DFT results

BaLiB9O15 (R-3c) by AM05 -> a 11.074 Å, unit-cell parameter c 17.218 Å [measured: a = 10.964, c = 17.033 Å (293 K, diffraction)]
rock-salt ZrN (Fm-3m) by r2SCAN-L -> a 4.588 Å [measured: a = 4.577 Å (fcc)]